DFT results

Within GGA-PBEsol, SnZrPb2O6 (Amm2) is found to have a conduction-band effective mass of 0.33 m0.
Co2NiPt (I4/mmm) was studied in rSCAN (remark: doubtful: it includes the strain energy of another functional's geometry), where its formation energy per atom equals -0.10 eV atom⁻¹.
Within SevenNet-l3i5 (machine-learned potential), In4AuPd7 (P-6m2) (under 8 GPa pressure) is found to have an average volume per atom of 16.5 Å^3/atom.
Within SevenNet-l3i5 (machine-learned potential), a freestanding sheet of Zr3Cl4F2 (uniaxially strained in-plane by +0.75%, normal to a shortest lattice vector) is found to have a strain energy of 0.334 meV atom⁻¹ and an in-plane uniaxial stress (+ tensile, − compressive) of 0.477 N/m.
Within GGA-PBEsol, NbP (P-6m2) is found to have an average volume per atom of 15.6 Å^3/atom.
TaSiCSn (P3m1) was studied in PET-MAD-S 1.6 (machine-learned potential) (remark: without LO-TO splitting), where its highest phonon wavenumber at q = 0 (without LO–TO splitting) equals 911 cm⁻¹.
Within MACE-MPA-0+D3(BJ) (machine-learned potential), Sn3HfS8 (C2/m) is found to have a formation energy per atom of -0.82 eV atom⁻¹.
cubic AlLaO3 (Pm-3m) (uniaxially strained by +1.6% along [111]) was studied in r²SCAN, where its strain energy equals 3.240 meV atom⁻¹ and its longitudinal stress in uniaxial tension (+) or compression (−) equals 6.205 GPa.
rhombohedral Ni3Se2 (R32) (-1% biaxial strain in the (0001) plane) was studied in GGA-PBEsol, where its DOS near E_F (about ±0.2 eV) equals 0.398 states/eV per atom, its strain energy equals 2.719 meV atom⁻¹ and its average in-plane stress (σ_xx + σ_yy)/2 (tensile > 0) equals -2.894 GPa.
Al2SrGe2 (P-3m1) was studied in LAK, where its calculated VBM–CBM gap equals 0.00 eV.
Within GGA-PBE, GaCr3O (Pm-3m) (under 10 GPa pressure) is found to have a DOS near E_F (about ±0.2 eV) of 0.925 states/eV per atom.
AlBNP (P3m1) (+2% biaxial strain in the (0001) plane) was studied in PET-OMat-S (machine-learned potential), where its softest optical mode frequency at q = 0 (negative if unstable) equals 171.1 cm⁻¹.
Se (R-3) was studied in PET-MAD-S 1.6 (machine-learned potential) (remark: doubtful: it includes the strain energy of another functional's geometry), where its E − E(P3221) equals 17.18 meV atom⁻¹.
Within WC+SOC, WTa2Ge6 (C222) (uniaxially strained by -3% along [100]) is found to have a DOS near E_F (about ±0.2 eV) of 0.321 states/eV per atom.
Ba2ZrHfO6 (P4/mmm) was studied in GGA-PBEsol, where its average volume per atom equals 14.5 Å^3/atom.
Within rVV10, BN (P6_3/mmc) ((0001) plane strained biaxially by +3.6%, remaining dimensions unchanged) is found to have a calculated minimum direct energy gap of 3.301 eV. In experiments on BN (hexagonal (layered), P63/mmc), the smallest direct gap is 6.42 eV (film, 300 K, photocurrent excitation spectroscopy).
InAg3Au (R3m) was studied in WC, where its calculated VBM–CBM gap equals 0.00 eV.
Within GGA-PBEsol, anatase-type SnO2 (uniaxially strained by -2% along [110]) is found to have a softest optical mode frequency at q = 0 (negative if unstable) of 142.4 cm⁻¹, a ⟨ε_∞⟩ of 4.171 and a direction-averaged n(0) of 2.042. Measurements on unstrained SnO2 (P42/mnm) find a refractive index of 1.997 (at 589 nm). Measurements on unstrained SnO2 (rutile, P42/mnm) find an electronic permittivity of 4.
Ga8Se5S3 (Cm) ((100) in-plane biaxial strain of -2.4%) was studied in SevenNet-l3i5+D3(BJ) (machine-learned potential), where its average volume per atom equals 22.6 Å^3/atom.
Within PBE+D3(BJ), Bi4S3Te3 (R3m) (uniaxially strained by +1% along [1-100]) is found to have a strain energy of 0.538 meV atom⁻¹ and a longitudinal stress in uniaxial tension (+) or compression (−) of 0.605 GPa.
Sb4S3Te3 (C2/m) ((001) in-plane biaxial strain of +2%) was studied in PBE+D3(BJ), where its average volume per atom equals 29.0 Å^3/atom.
Within MACE-MPA-0 (machine-learned potential), TiTa2ZrSi4 (Pmm2) is found to have a formation energy per atom of -0.38 eV atom⁻¹.
Sn2CGe (Cm) was studied in GGA-PBE, where its mean distance between the Sn site and its first-shell neighbors equals 2.281 Å.
HgCd4S5 (I-4m2) was studied in GGA-PBE, where its unit-cell parameter a equals 4.208 Å, its c-axis length equals 29.68 Å, its volumetric mass density equals 5.122 g/cc and its average nearest-neighbor distance equals 2.572 Å. As measured, HgCd4S5 (phase not stated) has a density of 5.492 g/cm³ (orthorhombic, calculated from X-ray cell).
Within PBE+D3(BJ), ReMo2NbS8 (P-6m2) ((0001) in-plane biaxial strain of -0.8%) is found to have a DOS near E_F (about ±0.4 eV) of 0.399 states/eV per atom, a spin polarization around the Fermi energy of 8.85 %, a strain energy of 1.879 meV atom⁻¹ and an average in-plane stress (σ_xx + σ_yy)/2 (tensile > 0) of -1.785 GPa.
Within revPBE, MgZnO2 (R3m) is found to have an average volume per atom of 12.7 Å^3/atom.
AlGa6InN8 (Cm) (uniaxially strained by +1.5% along [100]) was studied in PBEsol+D3(BJ), where its conduction-band effective mass equals 0.16 m0.
Within GGA-PBE, Rh11Fe2OsC6 (Cm) is found to have a formation energy per atom of 0.31 eV atom⁻¹.
BiCu3S3 (P2_12_12_1) ((100) plane strained biaxially by -3.6%, remaining dimensions unchanged) was studied in GGA-PBE, where its conduction-band effective mass equals 0.89 m0.
Ru2CoIrSi8 (R-3m) was studied in GGA-PBE, where its calculated VBM–CBM gap equals 0.00 eV.
PdCo3B2 (Fmm2) (uniaxially strained by -1.5% along [001]) was studied in GGA-PBEsol, where its unit-cell parameter a equals 4.345 Å, its b-axis length equals 7.228 Å, its c-axis length equals 7.002 Å, its volumetric mass density equals 9.209 g/cc, its average nearest-neighbor distance equals 2.138 Å and its shortest Co–neighbor distance in the first coordination shell equals 2.115 Å.
Zn2CdTe3 (P6_3mc) was studied in MACE-MPA-0 (machine-learned potential), where its formation energy per atom equals -0.48 eV atom⁻¹.